According to DFT-LDA, Cs4WSeO6 [P3] has an a-axis lattice constant of 6.564 Å, a unit-cell parameter c of 7.876 Å, a density of 5.030 g cm⁻³, an average nearest-neighbor distance of 2.162 Å and a mean bond length at the Cs site for 6-fold coordination of 3.074 Å.
As measured, Mg2Ni (Mg2Ni type, P6222) has a density of 3.46 g/cm³. According to DFT-LDA, Mg2Ni [I4/mcm] has an a-axis lattice constant of 6.093 Å, a unit-cell parameter c of 5.201 Å, a density of 3.692 g cm⁻³, an average nearest-neighbor distance of 2.594 Å and a minimum nearest-neighbour distance of 2.594 Å.
At the DFT (PBEsol) level, an O_N center in Al2GaBNP3 [Amm2] (substituted fraction x = 1/4) shows an a-axis lattice constant of 3.534 Å, a b lattice parameter of 7.066 Å, a unit-cell parameter c of 10.06 Å, an average distance from the dopant site to its 4 nearest neighbors of 2.129 Å and a volume change per atom of 1.087 %.
At the DFT-LDA level, Si2CO6 [C2] shows an a-axis lattice constant of 7.462 Å, a b lattice parameter of 4.789 Å and a unit-cell parameter c of 5.031 Å.
According to PBE+D3(BJ), a Fe_Mo center (site 3 of 4) in ordered MoS1.75Se0.25 [P3m1] (substituted fraction x = 1/16) has an a-axis lattice constant of 3.162 Å, a unit-cell parameter c of 24.30 Å, an average distance from the dopant site to its 6 nearest neighbors of 2.376 Å and a volume change per atom of -0.308 %.
According to r2SCAN meta-GGA, Sc2InAlO6 [R3] has an a-axis lattice constant of 5.237 Å and a unit-cell parameter c of 14.00 Å.
At the rev-vdW-DF2 level, Cr substituting for Pt in 1T-PtSe2 [P-3m1] (under +1.5% of biaxial strain in the (0001) plane, 1 in 9) shows an a-axis lattice constant of 3.830 Å, a unit-cell parameter c of 4.936 Å, an average distance from the dopant site to its 6 nearest neighbors of 2.525 Å and a volume change per atom of 0.828 %.
At the DFT (PBE) level, In3N2As [P6_3mc] shows an a-axis lattice constant of 3.779 Å and a unit-cell parameter c of 19.34 Å.
According to DFT (PBE), ordered Mg0.125Zn0.875O [Pm] has an a-axis lattice constant of 5.678 Å, a b lattice parameter of 3.286 Å and a unit-cell parameter c of 10.56 Å.
At the DFT (PBEsol) level, ordered In0.5Ga0.5N [P3m1] shows an a-axis lattice constant of 3.351 Å and a unit-cell parameter c of 10.99 Å.
At the DFT (PBE) level, MgCd2Te3 [P3m1] shows an a-axis lattice constant of 4.659 Å and a unit-cell parameter c of 11.38 Å.
According to r2SCAN meta-GGA, RbCOF3 [P2_1/c] has an a-axis lattice constant of 5.689 Å, a b lattice parameter of 7.345 Å and a unit-cell parameter c of 8.890 Å.
According to DFT (PBE), a N_C center (next to 4 Si) in TaSiC2 [P6_3mc] (with 4.17% nitrogen) has an a-axis lattice constant of 3.224 Å, a unit-cell parameter c of 21.96 Å, an average distance from the dopant site to its 4 nearest neighbors of 1.981 Å and a volume change per atom of -0.455 %.
According to PBE+D3(BJ), a Ga_Sn center in berndtite (SnS2) [P-3m1] (+1.6% equibiaxial strain parallel to (0001), Ga doping level 11.1%) has an a-axis lattice constant of 3.728 Å, a unit-cell parameter c of 5.497 Å, an average distance from the dopant site to its 6 nearest neighbors of 2.519 Å and a volume change per atom of -3.816 %.
Experiment gives Ag3AsS3 (R3c) a = 10.816, c = 8.695 Å (299 K, powder XRD). At the DFT (PBEsol) level, Ag3AsS3 [R3c] shows an a-axis lattice constant of 10.63 Å and a unit-cell parameter c of 8.783 Å.
Experiment gives LuOF (R-3m) a = 3.718, c = 18.52 Å (rhombohedral, hexagonal axes). According to r2SCAN meta-GGA, LuOF [R-3m] has an a-axis lattice constant of 3.733 Å, a unit-cell parameter c of 18.60 Å, a density of 9.316 g cm⁻³, an average nearest-neighbor distance of 2.274 Å and a minimum nearest-neighbour distance of 2.221 Å.